DFT results

We ran HSE06+D3(BJ) on C<sub>4</sub>H<sub>6</sub>O<sub>4</sub> (P2<sub>1</sub>/c, no. 14) and found that its E<sub>form</sub> is -0.60 eV/atom.
We ran MACE-MPA-0 (machine-learned potential) on NaP<sub>3</sub>O<sub>8</sub> (C2/m, no. 12) and found that its atomic volume is 12.0 Å3/atom.
When Zn<sub>3</sub>CdCsAs<sub>3</sub> (Pmm2, no. 25) is calculated with HSE06, the energy at which optical absorption first reaches 10 per micrometre is 2.363 eV, the reflectance R at λ = 589 nm is 33.97 %, the RI at 589 nm is 3.772, the extinction coefficient at 589 nm is 0.278, the RI at 193 nm is 1.141 and the extinction coefficient at 193 nm is 2.333.
We ran TM on β-Mn-type Al<sub>2</sub>Mo<sub>3</sub>C (+3% biaxial strain parallel to (110), zero out-of-plane strain) and found that its N(E) within ~0.4 eV of E<sub>F</sub> is 0.669 states/eV per atom.
When PdNb<sub>2</sub>Te<sub>4</sub> (C2/m, no. 12) is calculated with PET-MAD-S 1.6 (machine-learned potential), the arithmetic mean of the Voigt and Reuss shear moduli is 29.40 GPa, the Young's modulus (Voigt–Reuss–Hill average) is 77.72 GPa, the Poisson's ratio (Voigt–Reuss–Hill average) is 0.322, the longitudinal wave velocity of the polycrystalline aggregate is 3.770 km s⁻¹, the transverse sound velocity v<sub>t</sub> of the polycrystalline aggregate is 1.934 km s⁻¹ and the Debye temperature from elastic constants is 222.9 K.
When GePtS<sub>2</sub>Te<sub>2</sub> (P-3m1, no. 164) is calculated with rev-vdW-DF2, the atomic volume is 21.9 Å3/atom.
When Al<sub>5</sub>P<sub>2</sub>AsSb<sub>2</sub> (R3m, no. 160) (ordered R3m structure with 14% unlike-atom pairs) is calculated with PBEsol, the atomic volume is 24.3 Å3/atom.
When ScICl (P-1) is calculated with TM (remark: doubtful: it includes the strain energy of another functional's geometry), the E<sub>form</sub> is -1.69 eV/atom.
We ran r2SCAN on Co<sub>4</sub>Y<sub>2</sub>Si<sub>3</sub>P (P4mm, no. 99) (uniaxial strain ∥ [110]: -1%) and found that its net spin moment is 0.12 μ_B/atom.
We ran r²SCAN+rVV10 on TaP (I41md) (+1% uniaxial strain along [001]) and found that its E<sub>strained</sub> − E<sub>unstrained</sub> is 1.003 meV/atom and its σ<sub>uniaxial</sub> (tensile > 0) is 2.217 GPa.
We ran rSCAN on LiGe<sub>2</sub> (R-3m, no. 166) (uniaxial strain ∥ [0001]: +3%) and found that its N(E) within ~0.2 eV of E<sub>F</sub> is 0.336 states/eV per atom and its average Fermi velocity is 6.943 10⁵ m/s.
When PN<sub>2</sub>F<sub>5</sub> (P1, no. 1) is calculated with LDA (remark: doubtful), the electron band mass is 3.08 m_0.
We ran PBEsol on GaIn<sub>2</sub>P<sub>2</sub>As (Immm, no. 71) (at 10 GPa) and found that its N(E) within ~0.2 eV of E<sub>F</sub> is 0.453 states/eV per atom.
When VBr<sub>2</sub>Cl (Ama2, no. 40) (constrained to the TiBr<sub>2</sub>Cl lattice) is calculated with HSE12, the largest local spin magnetic moment μ<sub>spin</sub> is 1.856 μB.
We ran PBEsol on TaW3 (Immm) and found that its N(E) within ~0.2 eV of E<sub>F</sub> is 0.365 states/eV per atom and its average Fermi velocity is 7.949 10⁵ m/s.
When Al<sub>3</sub>Pd<sub>2</sub>Y (P6/mmm, no. 191) is calculated with PBEsol, the N(E) within ~0.2 eV of E<sub>F</sub> is 0.422 states/eV per atom, the arithmetic mean of the Voigt and Reuss shear moduli is 70.14 GPa, the Young's modulus (Voigt–Reuss–Hill average) is 177.0 GPa, the stiffness matrix element C11 is 201.4 GPa, the stiffness matrix element C12 is 70.50 GPa and the stiffness matrix element C13 is 80.58 GPa.
When Sc<sub>2</sub>YP<sub>3</sub> (I4/mmm, no. 139) is calculated with r2SCAN, the atomic volume is 20.3 Å3/atom.
Experimentally, InCa2 (Pnma) has a volume of 32.53 Å³/atom (diffraction). We ran PBEsol on InCa<sub>2</sub> (Cmc2<sub>1</sub>, no. 36) and found that its atomic volume is 31.7 Å3/atom.
When Nb6FeRu (Pm-3) is calculated with PET-OMat-S (machine-learned potential), the E<sub>form</sub> is -0.08 eV/atom.
When Mn3Si (Fm-3m) is calculated with PBEsol (remark: doubtful), the net spin moment is 0.27 μ_B/atom.
When Sn<sub>2</sub>Pd<sub>6</sub>Sc (P-62m, no. 189) is calculated with r2SCAN, the atomic volume is 16.8 Å3/atom.
We ran HSE06+BSE on Xe (Im-3m) and found that its median of the energy distribution of optical transitions is 8.283 eV.
We ran rev-vdW-DF2 on Ir<sub>5</sub>Ni (Cmmm, no. 65) and found that its N(E) within ~0.2 eV of E<sub>F</sub> is 1.303 states/eV per atom.
We ran PET-MAD-S 1.6 (machine-learned potential) on VAl<sub>3</sub>O<sub>7</sub> (R3m, no. 160) and found that its arithmetic mean of the Voigt and Reuss shear moduli is 69.41 GPa, its Young's modulus (Voigt–Reuss–Hill average) is 182.2 GPa, its stiffness matrix element C11 is 247.9 GPa, its stiffness matrix element C12 is 114.7 GPa, its stiffness matrix element C13 is 116.9 GPa and its stiffness matrix element C33 is 262.1 GPa.